Calculated properties

compound	space group	system	functional	remark	result	experiment
HfN	P6_3/mmc	-1% biaxial strain in the (0001) plane	PBE	-	density of states within about 0.2 eV of the Fermi level 0.269 states/eV per atom; energy relative to the unstrained cell 4.716 meV/atom; mean in-plane stress, positive in tension -6.362 GPa	-
Ni6GaBi	Pmm2	-	LDA	-	density of states within about 0.2 eV of the Fermi level 0.718 states/eV per atom	-
ordered Cs0.75Rb0.25	Fm-3m	-2% biaxial strain in the (111) plane	CHGNet 0.3.0 (machine-learned potential)	-	volume 101.8 Å³/atom	-
ordered Hf0.5Ti0.5Si	Pmn2_1	-1% uniaxial strain along [100]	PBEsol	-	lattice constant a 3.650 Å; lattice constant b 6.672 Å; lattice constant c 5.106 Å; density 7.546 g/cm³; mean distance to the nearest neighbour 2.506 Å; shortest distance from Hf to its first shell of neighbours 2.654 Å	-
wurtzite CdTe	-	at 1.5 GPa	PBEsol	-	volume 33.2 Å³/atom	CdTe (F-43m) at ambient pressure: volume 34.01 Å³/atom (diffraction)
CuPt-ordered InGaAs2	R3m	+1% biaxial strain in the (0001) plane	r²SCAN	-	lowest optical phonon at the zone centre (negative if imaginary) 52.23 cm⁻¹	-
MnFePt	Fmm2	-1.5% uniaxial strain along [001]	PBE	-	density of states within about 0.4 eV of the Fermi level 1.134 states/eV per atom; energy relative to the unstrained cell 1.371 meV/atom	-
WMoO6	Amm2	+1.2% shear strain between [100] and [010]	GW (G0W0 from PBE)	-	theoretical band gap 2.33 eV	-
PtSe	-	nanosheet	r²SCAN	without LO-TO splitting	highest zone-center phonon frequency 215 cm-1	-
Sr3ReH7	P6_3/mmc	-	PET-OMAD-S+D3(BJ) (machine-learned potential)	-	formation energy -0.50 eV/atom	-
La2ScAlO6	C2/m	-	r²SCAN	-	density 6.128 g/cm³; mean distance to the nearest neighbour 2.025 Å; lattice constant a 9.580 Å; lattice constant b 5.528 Å; lattice constant c 5.578 Å; β of the conventional cell 125.1 °	-
GaAlAsSb	R3m	+1.5% uniaxial strain along [0001]	PBE	-	volume 27.0 Å³/atom	-
Ba2RuCoO6	P3m1	-	PBE+U	-	volume 13.6 Å³/atom	-
MnFePdNi5	P4/mmm	-2.25% biaxial strain in the (001) plane	PET-OMat-S (machine-learned potential)	-	energy relative to the unstrained cell 7.917 meV/atom; mean in-plane stress, positive in tension -5.121 GPa	-
InGa6AlN8	Pm	+1% biaxial strain in the (010) plane	revPBE	-	theoretical band gap 1.43 eV	-
Li2SbAsO6	R-3	R-3 order with 100% unlike pairs	PBEsol	-	energy relative to the R3 order 0.919 meV/atom	-